Crystal, Space group, System, measured, Functional, Remark, Result
TaW3Se6Te2, "P-6m2, #187", -, -, HSE06+D3(BJ), doubtful: it includes the strain energy of another functional's geometry, ΔEf -0.51 eV atom⁻¹
ordered Cr2FeAl0.5Ga0.5, "Pmmn, #59", -3% biaxial strain in the (010) plane, -, r²SCAN, -, half-trace of the in-plane stress tensor (compression negative) -17.11 GPa; DOS within ~0.4 eV of EF 0.675 states/eV per atom
intermetallic Ir3PtCu, "R3m, #160", at 2.5 GPa, -, r²SCAN, -, DOS within ~0.2 eV of EF 1.088 states/eV per atom
InPF6, "R-3, #148", -, -, rSCAN, doubtful: it includes the strain energy of another functional's geometry, ΔEf -2.62 eV atom⁻¹
intermetallic MnFe5Al4, "P4/mmm, #123", -, -, PET-OMat-S (machine-learned potential), -, V/N 11.6 Å³ per atom
Rh4Zn3P, I4/mmm, -, -, PBEsol, -, DOS within ~0.2 eV of EF 0.258 states/eV per atom; Hill-averaged shear modulus GH 70.75 GPa; VRH Young's modulus 191.1 GPa; C11 336.0 GPa; C12 158.1 GPa; C13 161.7 GPa
strontium manganese rhenium oxide (Sr2MnReO6), "Fm-3m, #225", -, -, PBEsol, doubtful, ΔEf -2.29 eV atom⁻¹
strontium zirconium platinum antimonide (Sr2ZrPt3Sb4), "P-4m2, #115", -2.4% biaxial strain in the (001) plane, -, HSE12s+SOC, -, DOS within ~0.2 eV of EF 0.388 states/eV per atom
calcium difluoride (CaF2), "P63/mmc, #194", at 4 GPa, CaF2 (Fm-3m) at ambient pressure: band gap = 12.0 eV, HSE06, -, calculated band-gap energy 8.44 eV
Al3In3P2N3Sb, "Pmm2, #25", +0.5% biaxial strain in the (100) plane, -, PBEsol, -, calculated band-gap energy 0.00 eV
ordered Hf0.5Zr0.5Se1.75Te0.25, "Pm, #6", "+1.5% uniaxial strain along [100], other dimensions held", -, HSE06+D3, -, calculated band-gap energy 0.49 eV
C24H12F6, "P-1, #2", -, -, TASK, -, calculated lowest direct bandgap 2.066 eV
titanium vanadium platinum selenide (TiVPtSe6), "Cm, #8", -, -, vdW-DF-cx, -, DOS within ~0.2 eV of EF 0.339 states/eV per atom; DOS spin polarization near EF 77.11 %; largest on-site spin moment 1.236 Bohr magnetons
ordered AgBa0.5Sr0.25Ca0.25Bi, "C2/m, #12", -, -, AM05, -, calculated band-gap energy 0.00 eV
C2H2N2O, "Pnma, #62", at 2 GPa, -, GW (G₀W₀@HSE06), -, calculated lowest direct bandgap 7.493 eV
Sn2HgSeTe2, "Imm2, #44", -, -, r2SCAN+SOC, -, V/N 29.4 Å³ per atom